compound, symmetry, system, experiment, theory, remark, highest phonon wavenumber at q = 0 (without LO–TO splitting) [cm⁻¹]
monoclinic MgO6SrWY, Cm, cell parameters taken from CaMgYWO6, -, PBEsol, without LO-TO splitting, 792
rhombohedral MgPt3S8, R-3m, -, -, r²SCAN+D3(BJ), without LO-TO splitting, 355
wurtzite CdSe, P63mc, +0.8% biaxial strain in the (11-20) plane, -, PBEsol, without LO-TO splitting, 182
wurtzite BP, -, under uniaxial strain of -1.6% in the [11-20] direction, "unstrained BP (zinc blende, F-43m): highest zone-centre phonon = 794 cm⁻¹ (300 K, Raman scattering)", PBEsol, without LO-TO splitting, 826
cubic AgCuInSc, F-43m, +1% (001) biaxial strain, -, HSE06, without LO-TO splitting, 214
Fe6ZnGe, P4/mmm, -1.6% biaxial strain in the (001) plane, -, PBEsol, without LO-TO splitting, 309
tetragonal Ge2LaPdZn, I-4m2, -1% (110) biaxial strain, -, r²SCAN, without LO-TO splitting, 237
orthorhombic AuInSb2, Cmmm, -, -, PBEsol, without LO-TO splitting, 152
trigonal F6LiSrZn, P312, -, -, MACE-MPA-0 (machine-learned potential), without LO-TO splitting, 403
rhombohedral As4Ga3In2N, R3m, +3% (0001) biaxial strain, -, SOGGA, without LO-TO splitting, 566
tetragonal Mg5O6Zn, P-4m2, at 1.5 GPa, -, PBEsol, without LO-TO splitting, 707
orthorhombic Be2Cd3STe4, Imm2, at 8 GPa, -, PBEsol, without LO-TO splitting, 629
orthorhombic ordered Hf0.75Ti0.25Ir, Imm2, -1% (100) biaxial strain, -, PBEsol, without LO-TO splitting, 237
tetragonal Pt2Sc3Zn, P4/mmm, -, -, MACE-MPA-0 (machine-learned potential), without LO-TO splitting, 218
Ti2TaZrN4, I4/mmm, -, -, PBEsol, without LO-TO splitting, 632
rhombohedral AsGa5PSb3, R3m, -1.6% (10-10) biaxial strain, -, PBEsol, without LO-TO splitting, 349